LuAlSe3 (Pnma) / HISS / band gap calculated with HISS: 3.39 eV / offset of the lowest direct gap above the band gap calculated with HISS: 0.00 eV
Cs2Sr4I9 (P-1) / r²SCAN+rVV10 / ρ: 4.47 g/cm3 / formation energy with respect to competing phases: 41 meV/atom / cohesive energy per atom: 3.30 eV/atom
CsAg2F6 (Aea2) / r²SCAN / atomic volume: 17.0 Å^3/atom
CsAuHg (Cmcm) / r²SCAN+rVV10 / theoretical bandgap energy: 0.33 eV
Ba3Mn4Pb2Bi2 (I4/mmm) / r²SCAN / ΔH_f: -0.48 eV/atom
AlB4O6N (F-43m) / AFQMC on the volume (with the RPA's size correction and r²SCAN's curve) / AFQMC equilibrium volume: 7.51 Å^3/atom / AFQMC bulk modulus: 278 GPa
BaPbF4 (R-3m) / r²SCAN / magnetic moment: 0.00 μB/atom
RbZnP3O9 (R3) / r²SCAN / ρ: 2.88 g/cm3 / formation energy with respect to competing phases: 35 meV/atom / cohesive energy per atom: 4.99 eV/atom
SrMg2Sb2 (P-3m1) / HSE / theoretical E_g (direct): 2.18 eV
ThIr2Ge2 (P4/nmm) / r²SCAN / ΔH_f: -0.89 eV/atom
FeO2 (P42/mnm) / r²SCAN / ΔH_f: -1.42 eV/atom
Li3GaP2 (Ibam) / GGA-PBE / theoretical bandgap energy: 1.09 eV [lab value: Li3GaP2 (Cmce): band gap 2.18 eV (powder, UV-Vis reflectance)]
La3ScO6 (R-3) / HSE / magnetic moment: 0.00 μB/atom
Ac2InSe4Cl (C2/m) / r²SCAN+rVV10 / ΔH_f: -1.92 eV/atom
LiCrHfSe4 (P2/m) / r²SCAN / magnetic moment: 0.00 μB/atom
NaCuMnS2 (P3m1) / r²SCAN / maximum local magnetic moment: 4.04 μ_B / spontaneous magnetization: 0.00 T / energy of the lowest non-ferromagnetic order relative to the ferromagnetic state: -115 meV per magnetic atom
Cs2CoMnF6 (Fm-3m) / r²SCAN+rVV10 / ΔH_f: -2.82 eV/atom
Cs6NaSbTe (P-6) / r²SCAN / ρ: 3.21 g/cm3 / formation energy with respect to competing phases: 36 meV/atom / cohesive energy per atom: 1.73 eV/atom
CoBr2·2H2O (C2/m) / r²SCAN+rVV10 / ρ: 3.53 g/cm3 / formation energy with respect to competing phases: 3 meV/atom / cohesive energy per atom: 3.49 eV/atom [lab value: density 3.388 g/cm³ (single crystal, 298 K, X-ray density, X-ray Weissenberg)]
Cs3Rb4Na2As3 (P-3m1) / r²SCAN+rVV10 / magnetic moment: 0.00 μB/atom
CeOsSi3 (I4mm) / GGA-PBE / ΔH_f: -0.64 eV/atom
NaBrF2 (C2/m) / r²SCAN / ΔH_f: -1.79 eV/atom
Rb3Bi2Cl9 (P321) / r²SCAN+rVV10 / ΔH_f: -1.72 eV/atom
RaBaHf2O6 (P4/mmm) / HSE / ΔH_f: -3.41 eV/atom
Y4RuCd (F-43m) / r²SCAN / ΔH_f: -0.33 eV/atom
Mg2MnH7 (Cmme) / r²SCAN / ρ: 2.54 g/cm3 / formation energy with respect to competing phases: 9 meV/atom / cohesive energy per atom: 2.51 eV/atom
KAgSe (P63/mmc) / r²SCAN / theoretical E_g (direct): 0.56 eV
InOCl (Pmmn) / rev-vdW-DF2 / atomic volume: 19.8 Å^3/atom
K2PtI4Br2 (I4/mmm) / r²SCAN+rVV10 / atomic volume: 35.2 Å^3/atom
KVMoCl6 (P3) / r²SCAN+U+rVV10 / ρ: 2.64 g/cm3 / formation energy with respect to competing phases: 42 meV/atom
UTa4N5 (P63/mmc) / r²SCAN / ρ: 15.16 g/cm3 / cohesive energy per atom: 7.46 eV/atom / density of states at the Fermi level: 0.386 per eV per atom
Ba2NiCoO6 (Pmma) / r²SCAN / ΔH_f: -2.00 eV/atom